Ga5YN6 (P3m1) was studied in r2SCAN meta-GGA, where its direction-averaged optical dielectric constant equals 6.059 and its directionally averaged long-wavelength refractive index equals 2.462.

ordered In0.5Ga0.5N (P3m1) was studied in DFT-LDA, where its calculated Eg equals 0.50 eV. Experimentally, In0.5Ga0.5N (alloy, wurtzite, P63mc) has a band gap of 1.75 eV (film, 295 K, optical absorption).

Within AM05, Ir2 Sb1 (Fm-3m) is found to have a compression modulus of 221 GPa.

Al1 As2 Ga5 P4 (Cm) (-4.5% (100) biaxial strain, out-of-plane dimension fixed) was studied in HSE06@PBE, where its calculated smallest valence-to-conduction band gap at the same k-point equals 2.268 eV.

A two-dimensional (2D) nanosheet of Pt1 S1 Se5 Sn2 (in-plane εxx = εyy = +1.5%) was studied in r2SCAN meta-GGA (remark: doubtful), where its E_vac − E_VBM equals 6.12 eV.

Within PBE+D3(BJ), Mo1 Se1 Te1 (R3m) (+1% equibiaxial strain in (0001)) is found to have a strain perpendicular to the (0001) plane of -0.637 %.

ordered Ba0.5Sr0.5HfO3 (P4/mmm) was studied in PET-OMAD-S (machine-learned potential), where its volume equals 14.0 Å^3/atom.

Within HSE06 hybrid DFT, WSn2S3Se3 (P3m1) is found to have a calculated Eg of 0.00 eV.

TlReS4 (I41/amd) was studied in DFT (PBE), where its hole effective mass (harmonic mean over directions) equals 0.796 mₑ.

Hf1 O8 Si1 Ti1 Zr1 (P2) was studied in DFT (PBEsol) (remark: doubtful), where its hole effective mass (harmonic mean over directions) equals 2.881 mₑ.

Within GW (G0W0 from PBE), wurtzite zinc(II) selenide (P63mc) is found to have a calculated smallest valence-to-conduction band gap at the same k-point of 2.396 eV. In the lab, ZnSe (P63mc) shows a band gap of 2.8 eV (wurtzite, 0 K, direct).

C15 CaIr2 (Fd-3m) was studied in MACE-MPA-0 (machine-learned potential), where its enthalpy of formation equals -0.46 eV/atom.

Within DFT (PBEsol), Cd1 K4 P2 (R-3m) is found to have an enthalpy of formation of -0.33 eV/atom.

Within DFT (PBEsol), Co6 Nb1 W1 (P4/mmm) (+2.4% equibiaxial strain in (001)) is found to have a volume of 11.6 Å^3/atom.

ordered Ba0.5Sr0.5Fe2Se3 (Amm2) (AFM stacking of FM (100) layers) was studied in DFT (PBE), where its volume equals 24.0 Å^3/atom.

Within r2SCAN meta-GGA, ordered Hf0.25Ti0.75Si (Pm) is found to have a near-Fermi-level density of states (DOS, window half-width ≈ 0.2 eV) of 0.255 states/eV per atom.

Within DFT-LDA, ordered ScIn0.5Ga0.5S3 (P-6m2) (remark: doubtful: the gap is so narrow that the bands may be crossed or inverted) is found to have a calculated smallest valence-to-conduction band gap at the same k-point of 0.077 eV.

Within DFT (PBEsol), Fe3 Ga2 Mn3 (Amm2) (+3% (010) biaxial strain, out-of-plane dimension fixed) is found to have a mean nearest-neighbor separation of 2.455 Å, a shortest center-to-vertex distance in the Mn coordination polyhedron of 2.398 Å and a d_max from Mn to its first coordination shell of 2.741 Å.

Th (Fm-3m) (started as fcc) was studied in DFT (PBEsol), where its volume equals 30.5 Å^3/atom. As measured, it has a volume of 32.86 Å³/atom (diffraction).

Mo1 Ru3 Si3 Zr2 (Amm2) (uniaxial strain ∥ [100]: +1%) was studied in DFT (PBE), where its near-Fermi-level density of states (DOS, window half-width ≈ 0.2 eV) equals 0.575 states/eV per atom.

Within DFT-LDA, Nb1 Si6 Ta2 (C222) (-0.5% equibiaxial strain in (001)) is found to have a DOS(EF) of 0.365 states/eV per atom.

Within r²SCAN+rVV10, C3 Ge1 Si3 Sn1 (P3m1) is found to have an enthalpy of formation of 0.35 eV/atom.

Within WC, Zr3Se2S4 (P-1) (remark: doubtful: it includes the strain energy of another functional's geometry) is found to have an enthalpy of formation of -1.64 eV/atom.

Within DFT (PBE), Ga4ScAlN6 (Cm) (-3.6% uniaxial strain along [001], other dimensions held) is found to have a calculated Eg of 2.47 eV.